First-principles data

According to r2SCAN, monoclinic intermetallic RhCu$_{11}$ (C2/m, #12) has a mean atomic volume of 11.7 Å3/atom.

According to PBEsol+D3(BJ), tetragonal intermetallic KZnBi (P4/nmm, #129) has a mean atomic volume of 27.6 Å3/atom.

At the MACE-MPA-0 (machine-learned potential) level, rhombohedral GeSb$_{2}$Se$_{2}$Te$_{2}$ (R$\bar{3}$m, #166) (at 1 GPa) shows a mean atomic volume of 26.7 Å3/atom.

According to HSE06, Mg4RuCu3 (P4/mmm) has a mean atomic volume of 15.3 Å3/atom.

At the MACE-MPA-0 (machine-learned potential) level, Hf3Ir2PdZnIn2 (Amm2) shows a mean atomic volume of 18.3 Å3/atom.

At the r2SCAN level, Ni3InSn2 (P6/mmm) shows a mean atomic volume of 17.0 Å3/atom.

At the LDA level, tetragonal manganese platinum silicide MnPt$_{7}$Si$_{2}$ (I4/mmm, #139) shows a mean atomic volume of 14.7 Å3/atom.

At the r2SCAN level, monoclinic InGaAl₃O₈ (Cm) shows a mean atomic volume of 10.3 Å3/atom.

According to r2SCAN+D3(BJ), triclinic C$_{5}$H$_{6}$N$_{2}$O$_{4}$ (P$\bar{1}$, #2) (+3% biaxial strain in the (010) plane) has a mean atomic volume of 9.6 Å3/atom. Measurements on unstrained C5H6N2O4 (P-1) find a volume of 9.88 Å³/atom (293 K, diffraction).

At the rSCAN level, trigonal ordered Ga$_{0.5}$In$_{0.5}$As$_{0.75}$Sb$_{0.25}$ (P3m1, #156) shows a mean atomic volume of 27.1 Å3/atom.

According to r2SCAN, triclinic ordered Ga$_{0.5}$Al$_{0.5}$BAs$_{2}$ (P1, #1) has a mean atomic volume of 18.2 Å3/atom.

At the r2SCAN level, orthorhombic cadmium platinum silicide CdPtSi (Pnma, #62) shows a mean atomic volume of 16.9 Å3/atom.

According to PET-OMAD-S+D3(BJ) (machine-learned potential), orthorhombic N (Immm, #71) (at 6 GPa) has a mean atomic volume of 13.3 Å3/atom.

At the SevenNet-l3i5 (machine-learned potential) level, orthorhombic intermetallic Au$_{2}$GaAl$_{2}$ (Cmc2$_{1}$, #36) (remark: doubtful: it relaxed to a cell whose proportions differ from the given one's by over 8%) shows a mean atomic volume of 18.1 Å3/atom.

According to HSE06, orthorhombic lithium silver iodide Li$_{3}$AgI$_{4}$ (Amm2, #38) has a mean atomic volume of 33.7 Å3/atom.

At the HSE06 level, SrRh2S6 (P-31m) shows a mean atomic volume of 19.7 Å3/atom.